Simulation summary

## Al15GaO32Zn8 (R-3m, #166)
r2SCANh results
volume: 9.4 Å³ per atom

## CN2O2Ti5 (R-3m, #166)
r²SCAN results
volume: 9.8 Å³ per atom

## YInSe3 (R3m)
HSE results
volume: 29.9 Å³ per atom

## Ag2S (silver(I) sulfide) (Cmcm, #63)
HSE results
volume: 22.4 Å³ per atom
experimental value: Ag2S (P21/c): volume 18.95 Å³/atom (diffraction)